As measured, HfSiO4 (I41/amd) has a volume of 10.73 Å³/atom (diffraction).
Q: What does GGA-PBE give for zircon-type HfSiO4?
A: The volume is 11.0 Å³/atom.

Task: estimate the DFT-LDA result for a P atom occupying an O lattice site (4-fold site) in Mn2V2O7 (C2/m) (1 of 21 replaced).
Answer: net spin moment of the cell 29 μB and largest spin moment on one atom 4.486 μB

Q: What does MACE-MPA-0 (machine-learned potential) give for a neutral Na-on-Li antisite in NaLiNb2O6 (R3) (40-atom cell, from the pure elements)?
A: The formation energy is 0.30 eV.

Task: estimate the GGA-PBEsol result for a (0001)-oriented ordered W0.8Mo0.2 surface (R-3m) (13.7 Å thick film).
Answer: surface energy 3.86 J/m2

Measurements on SiO2 (phase not stated) find a band gap of 9.0 eV (300 K).
Q: What does WC give for low cristobalite (SiO2)?
A: The calculated widest gap near the Fermi level is 5.786 eV and the calculated gap between filled and empty levels is 5.786 eV.

Q: What does RPBE give for a (0 1 0)-oriented Ti2HfCN2 surface (Imm2) (6.5 Å thick film)?
A: The work function is 2.69 eV.

Task: estimate the TPSS result for Al5InN2P4 (Pm) (remark: doubtful: it includes the strain energy of another functional's geometry).
Answer: energy of mixing from In3NP2 and Al3NP2 in the Pm structure 17.63 meV/atom

Task: estimate the SCAN result for Ag (remark: doubtful).
Answer: density of states within about 0.4 eV of the Fermi level 0.273 states/eV per atom

Task: estimate the GGA-PBE result for the (100) surface of SnGeO4 (P-421m) (4.6 Å film).
Answer: calculated band gap 2.52 eV

Q: What does GGA-PBEsol give for Fe2SbAsS2 (P-1)?
A: The lowest optical phonon at the zone centre (negative if imaginary) is 114.8 cm⁻¹.

Q: What does PET-OMAD-S (machine-learned potential) give for WMoPt3Al7 (P312)?
A: The formation energy is -0.39 eV/atom.

Q: What does HSE06+D3(BJ)-ATM give for a (11-20)-oriented ordered Mg0.75Zn0.25O surface (R-3m) (4.5 Å thick film)?
A: The calculated band gap is 2.02 eV.

Q: What does GGA-PBE give for a neutral native Al interstitial in ordered Al0.25Ga0.75Sb (P-43m) (supercell of 32 atoms)?
A: The largest shift of a host atom is 0.147 Å.

Task: estimate the DFT-LDA result for a thin (110)-oriented layer of KHg2 (≈11 Å thick, Hg → In substitution at the outermost Hg sites).
Answer: density of states within about 0.2 eV of the Fermi level 0.564 states/eV per atom

Task: estimate the HSE06 hybrid DFT result for Zn7S2Se2Te3 (P1).
Answer: calculated widest gap near the Fermi level 2.022 eV and calculated gap between filled and empty levels 2.022 eV

Q: What does GGA-PBEsol give for neutral antisite Au on the Na sublattice (next to 4 Na and 4 Sn) in Na2AuSn (F-43m) (supercell of 32 atoms)?
A: The density of states within about 0.4 eV of the Fermi level is 0.313 states/eV per atom.

Q: What does PBE+D3(BJ) give for the neutral Se vacancy (site 1 of 3) in NbMoSSe3 (P3m1) (supercell of 24 atoms)?
A: The mean outward shift of the defect site's first shell of neighbours is 0.143 Å and the largest shift of a host atom is 0.237 Å.

Q: What does SevenNet-l3i5 (machine-learned potential) give for FeCu3 (P4/mmm)?
A: The elastic constant C44 is 72.03 GPa, the Poisson's ratio (Hill average) is 0.384, the longitudinal speed of sound in a polycrystal is 5.385 km/s, the transverse speed of sound in a polycrystal is 2.340 km/s and the elastic Debye temperature is 344.1 K.

Task: estimate the CHGNet 0.3.0 (machine-learned potential) result for full-Heusler MnNi2Al.
Answer: volume 12.1 Å³/atom

Task: estimate the r2SCAN+D3(BJ) result for the neutral S vacancy (site 2 of 8) in TaWMo2S8 (P3m1) (36-atom host supercell, chemical potentials taken from the elemental phases).
Answer: formation energy 3.14 eV

Task: estimate the GGA-PBEsol result for a (1 1 0)-oriented B2 CoFe surface (Pm-3m) (4.0 Å thick film).
Answer: surface energy 2.60 J/m2

Task: estimate the GGA-PBEsol result for the (100) surface of ZrGeO4 (I-4m2) (7.7 Å film).
Answer: electron affinity 4.04 eV

Task: estimate the GGA-PBE result for the (010) surface of WGeSi (Cmcm) (8.1 Å film).
Answer: density of states within about 0.2 eV of the Fermi level 0.630 states/eV per atom

Task: estimate the r2SCAN meta-GGA result for the neutral Ta vacancy in TaW2N3 (R32) (supercell of 24 atoms).
Answer: density of states within about 0.4 eV of the Fermi level 0.304 states/eV per atom

Q: What does r2SCAN meta-GGA give for an O atom occupying a F lattice site in Cs2CuF6 (Fm-3m) (16.7% O-doped) (remark: doubtful)?
A: The density of states within about 0.4 eV of the Fermi level is 0.521 states/eV per atom and the spin polarisation near the Fermi level is 22.46 %.

Q: What does optB88-vdW give for a neutral C-on-Si antisite in Si4Ge3C (P-43m) (64-atom cell, from the pure elements) (remark: doubtful: it includes the strain energy of another functional's geometry)?
A: The formation energy is 2.06 eV.

Q: What does DFT-LDA give for ScCu2InO4 (C2/m)?
A: The shortest distance between two atoms is 1.797 Å.

Q: What does GGA-PBEsol give for Mn3CuN (R-3m) (remark: not the ground state)?
A: The lattice constant a is 5.263 Å, the lattice constant c is 6.450 Å, the density is 7.804 g/cm³, the mean distance to the nearest neighbour is 2.015 Å and the mean distance from N to its 6 nearest neighbours is 1.861 Å.

Q: What does GGA-PBE give for a (11-20)-oriented InAl2N3 surface (P3m1) (9.8 Å thick film)?
A: The surface energy is 1.47 J/m2.

Task: estimate the GGA-PBEsol result for the neutral Sn vacancy in Ti2ZnSn (Pmmm) (supercell of 32 atoms).
Answer: density of states within about 0.4 eV of the Fermi level 0.878 states/eV per atom

Task: estimate the PBE+D3(BJ) result for TiPBr (Pmmn).
Answer: density of states within about 0.2 eV of the Fermi level 0.211 states/eV per atom, shear modulus (Hill average) 29.76 GPa and Young's modulus (Hill average) 69.65 GPa

Q: What does GGA-PBEsol give for a (110) film of MgSiN2 (about 10 Å thick (on the ordered crystal's own axes), with Ge for the outermost Mg)?
A: The calculated band gap is 2.11 eV.